Computed values

According to r2SCAN meta-GGA, rhombohedral ordered Cd₀.₅Zn₀.₅Se₀.₅Te₀.₅ [No. 160] has a volume of 28.7 Å³/atom.

According to r2SCAN meta-GGA, trigonal CrNbW₂N₄ [No. 156] (+1% biaxial strain parallel to (0001)) has a volume of 10.0 Å³/atom.

According to WC, monoclinic InSc₅N₆ [No. 12] (+0.5% biaxial strain parallel to (100)) has a volume of 11.6 Å³/atom.

According to PET-MAD-S 1.6 (machine-learned potential), HgSnN2 [R3m] has a volume of 16.3 Å³/atom.

According to PET-OMat-S (machine-learned potential), tetragonal SnAl₃ [No. 139] has a volume of 19.7 Å³/atom.

At the DFT (PBEsol) level, hexagonal Ba₃BPO₃ [No. 194] (+2% biaxial strain parallel to (0001)) shows a volume of 22.1 Å³/atom. Measurements on unstrained Ba3BPO3 (P63/mmc) find a volume of 22.13 Å³/atom (diffraction).

According to DFT (PBE), AuAg3 [R-3m] has a volume of 17.8 Å³/atom.

According to r2SCAN meta-GGA, marcasite iron(II) disulfide has a volume of 13.5 Å³/atom. Measurements on it find a volume of 13.61 Å³/atom (diffraction).

At the DFT (PBEsol) level, Lu4P2O3 [P-6m2] shows a volume of 16.4 Å³/atom.

At the rigid-ion Morse (force field) level, trigonal ordered Mg₀.₅Zn₀.₅O [No. 156] (+2.4% biaxial strain parallel to (0001)) shows a volume of 11.8 Å³/atom.

At the MACE-MPA-0 (machine-learned potential) level, trigonal InAu₂Pd [No. 156] (under an applied pressure of 8 GPa) shows a volume of 17.5 Å³/atom.

At the PBE+D3(BJ) level, tetragonal AlIn₂P₃ [No. 119] shows a volume of 23.8 Å³/atom.

According to r2SCAN meta-GGA, cubic Sn₂Au [No. 225] has a volume of 25.3 Å³/atom. Experiment gives Sn2Au (Pbca) a volume of 23.72 Å³/atom (diffraction).

According to PET-OMat-S (machine-learned potential), monoclinic IrCoPt₂Si₄ [No. 6] has a volume of 14.3 Å³/atom.

According to DFT-LDA, trigonal ordered HgSe₀.₅Te₀.₅ [No. 156] has a volume of 31.0 Å³/atom.

According to DFT (PBE), trigonal Zn₂Cd₄S₃Se₃ [No. 156] (+1.5% biaxial strain parallel to (0001)) has a volume of 26.4 Å³/atom.

At the DFT (PBE) level, rhombohedral ZrAl₂BaO₆ [No. 155] shows a volume of 11.3 Å³/atom.

According to PET-OMat-S (machine-learned potential), hexagonal VHf₇ [No. 187] has a volume of 21.5 Å³/atom.

According to PET-OMAD-S+D3(BJ) (machine-learned potential), rhombohedral BiSbTe₃ [No. 160] (+1.5% strain applied along the [11̄00] axis) has a volume of 30.7 Å³/atom.

According to DFT (PBEsol), cubic FeCaBaH₆ [No. 216] has a volume of 11.4 Å³/atom.

According to DFT-LDA, B2 RhZr has a volume of 16.9 Å³/atom. Measurements on it find a volume of 17.24 Å³/atom (diffraction).

At the DFT-LDA level, monoclinic SnSi₅ [No. 12] (-3% biaxial strain parallel to (100)) shows a volume of 21.0 Å³/atom.

At the DFT (PBEsol) level, rhombohedral cesium lead chloride [No. 160] shows a volume of 35.4 Å³/atom. Measurements on CsPbCl3 (Pm-3m) find a volume of 35.22 Å³/atom (diffraction).

At the DFT (PBEsol) level, orthorhombic ordered InSbSe₁.₅Te₁.₅ [No. 44] shows a volume of 27.4 Å³/atom.

According to DFT-LDA, trigonal Al₆P₅As [No. 156] (+1% biaxial strain parallel to (0001)) has a volume of 20.7 Å³/atom.

According to DFT-LDA, Sb2Te3 [Pnma] (+2% biaxial strain in the (100) plane) has a volume of 32.5 Å³/atom. Experiment gives unstrained Sb2Te3 (R-3m) a volume of 31.97 Å³/atom (302 K, diffraction).

At the PET-OMat-S (machine-learned potential) level, monoclinic ordered PtIrSi₀.₅Ge₁.₅ [No. 6] shows a volume of 16.1 Å³/atom.

According to PET-OMAD-S (machine-learned potential), monoclinic Ge₃SSeTe [No. 8] has a volume of 23.1 Å³/atom.

At the DFT-LDA level, half-Heusler AuLiSb (+3% strain applied along the [110] axis) shows a volume of 20.6 Å³/atom.

According to r2SCAN meta-GGA, monoclinic Nb₄Ta₂CN₂ [No. 5] (-0.5% strain applied along the [001] axis) has a volume of 13.5 Å³/atom.

According to r2SCAN meta-GGA, rhombohedral ordered Cd₀.₅Hg₀.₅Se [No. 160] has a volume of 29.3 Å³/atom.

At the DFT (PBE) level, rock-salt titanium carbide shows a volume of 10.1 Å³/atom. As measured, it has a volume of 10.13 Å³/atom (diffraction).